At the DFT-HSE06 level, the (101) surface of RuRh4Al5 (space group P4/mmm) (5.8 Å film) shows a calculated electronic band gap of 0.0 eV.
According to WC, intermetallic Ta2Ti (space group #194) (remark: doubtful: it includes the strain energy of another functional's geometry) has an enthalpy of formation of 0.2 eV/atom.
According to r2SCAN+D3(BJ), a 2D slab of USb2O6 (space group #12) (2L) has a conduction band minimum below the vacuum level of 4.3 eV.
At the PET-OMat-S (machine-learned potential) level, a S dopant on a Br site in lithium bromide (LiBr) (space group #136) (substituted fraction x = 1/16) shows a substitution energy E_sub of 2.6 eV.
At the SevenNet-l3i5 (machine-learned potential) level, a (100)-oriented surface of tungsten chromium boride (WCrB2) (space group #109) (film 4.5 angstroms in thickness) shows a surface formation energy of 3.5 J/m^2.
At the r2SCAN+SOC level, the (110) surface of GeSiC (space group I41md) (5.9 Å film) shows an electron work function of 5.2 eV.
According to MS-B86bl, a P dopant on a Se site in palladium thallium selenide (Pd3Tl2Se2) (space group #166) (substituted fraction x = 1/8) (remark: doubtful: it includes the strain energy of another functional's geometry) has a substitution energy E_sub of 0.4 eV.
At the DFT (LDA) level, an intermetallic BaCaIrGa(11-20) slab (space group #160) (film 8.6 angstroms in thickness) shows a density of states N(E) averaged over approximately EF ± 0.2 eV of 0.623 states/eV per atom.
At the DFT-r2SCAN level, Ba2CaMgPt4Ga4 (space group C2/m) (remark: doubtful: it includes the strain energy of another functional's geometry) shows an enthalpy of formation of -0.9 eV/atom.
At the DFT-PBEsol level, Hf5SnSb2 (space group I4/mcm) shows a lowest zone-centre optic mode frequency (negative when imaginary) of 39.71 cm⁻¹.
According to HSEsol, a (10-10)-oriented surface of scandium gallium oxide (Sc3GaO) (space group #194) (film 10.5 angstroms in thickness) has a density of states N(E) averaged over approximately EF ± 0.2 eV of 0.721 states/eV per atom.
According to DFT-PBEsol, a (10-10)-oriented surface of rubidium sodium rhodium chloride (Rb2NaRhCl6) (space group #164) (film 6.0 angstroms in thickness) has an ionization potential of 5.2 eV.
Measurements on undoped Bi2Se3 (tetradymite, R-3m) find a band gap of 0.27 eV (298 K). According to DFT-HSE06, a Ti dopant on a Bi site in bismuth selenide (Bi2Se3) (space group #167) (substituted fraction x = 1/12) (remark: doubtful) has a calculated widest gap in the density of states around EF of 1.148 eV.
According to B3LYP, Sr2Te3Se3 (space group Cm) has an optical absorption threshold at 10 per micron of 2.490 eV, a reflectance at 589 nm of 33.71 %, a n at 589 nm of 3.769, an Im(ñ) at 589 nm of 0.008, a n at 193 nm of 1.756 and an Im(ñ) at 193 nm of 1.750.
According to HISS, a KAsF6(001) slab (space group #12) (film 12.6 angstroms in thickness) has an ionization potential of 12.3 eV.
According to OFR2, Al substituting for Ga in Hf5GaSb3 (space group P63/mcm) (1 in 4) (remark: doubtful: it includes the strain energy of another functional's geometry) has a substitution energy E_sub of 0.7 eV.
At the r2SCAN+rVV10 level, a neutral O interstitial in intermetallic Mg2YAg (space group #63) (supercell size: 32 atoms, reference: pure elements) shows a defect formation enthalpy ΔHf of -5.2 eV.
At the DFT-r2SCAN level, an Y2Sc2CSb2(100) slab (space group #139) (film 6.7 angstroms in thickness) shows an average nearest-neighbor distance ⟨dNN⟩ of 2.538 Å, a vertical distance between the film's topmost and bottommost nuclei of 4.850 Å and a closest atom–atom distance of 2.204 Å.
According to DFT-HSE06, a (10-10)-oriented surface of potassium iron molybdenum oxide (KFeMo2O8) (space group #164) (film 4.9 angstroms in thickness) (remark: doubtful: the run may have ended in a false, metastable or unconverged electronic or spin state) has a conduction band minimum below the vacuum level of 3.8 eV.
According to PBEsol+DMFT, an As dopant on a S site (4-fold site) in scandium manganese sulfide (Sc2MnS4) (space group #12) (substituted fraction x = 1/16) has a largest screened d-shell local moment in the paramagnetic phase of 4.740 μB and a maximum short-time (τ = 0) d-shell moment of 4.768 μB.
At the DFT-PBEsol level, an intermetallic NbRh(001) slab (space group #51) (film 9.6 angstroms in thickness) shows a surface formation energy of 2.5 J/m^2.
At the PET-OMat-S (machine-learned potential) level, Cd4TeS2Se (space group #8) shows an enthalpy of formation of -0.6 eV/atom.
According to r2SCAN+D4, an intermetallic MgAu2Bi(110) slab (space group #123) (film 12.1 angstroms in thickness) has a calculated electronic band gap of 0.0 eV.
At the SevenNet-l3i5 (machine-learned potential) level, an intermetallic LaZn4(110) slab (space group #63) (film 5.3 angstroms in thickness) (remark: doubtful) shows a surface formation energy of 0.5 J/m^2.
According to DFT-HSE06, silver gold cadmium oxide (Ag3AuCd2O8) (space group #2) has a calculated electronic band gap of 2.2 eV.
As measured, LaCoPO (P4/nmm) has an ordered moment of 0.295 μB (powder, for Co, dc magnetisation in the ferromagnetic phase). At the HSE12s level, LaCoPO (space group #129) shows a maximum atom-resolved spin moment of 0.876 μB.
According to optB88-vdW, a neutral Sr-site vacancy (next to 4 Cu and 10 Sn) in intermetallic Sr3Cu2Sn7 (space group #10) (supercell size: 24 atoms, reference: pure elements) (remark: doubtful: it includes the strain energy of another functional's geometry) has a defect formation enthalpy ΔHf of 2.7 eV.
At the DFT-r2SCAN level, a neutral S vacancy in TiCu3S4 (space group I-42m) (32-atom cell, from the pure elements) shows a defect formation enthalpy ΔHf of 2.2 eV.
According to TASK, a neutral Si interstitial in Zr5Si2As (space group Fmmm) (32-atom cell) has a density of states N(E) averaged over approximately EF ± 0.4 eV of 0.599 states/eV per atom.
According to HSE12s, a (010)-oriented surface of vanadium molybdenum arsenide (VMoAs4) (space group #8) (film 9.8 angstroms in thickness) has a calculated electronic band gap of 0.0 eV.
According to WC, the (110) surface of YSc4 (space group I4/m) (5.2 Å film) (remark: doubtful: it includes the strain energy of another functional's geometry) has a surface formation energy of 1.3 J/m^2.
According to DFT-HSE06, a (100) film of Ir8Rh (about 8 Å thick ({110} on the underlying cubic axes)) has a calculated electronic band gap of 0.0 eV.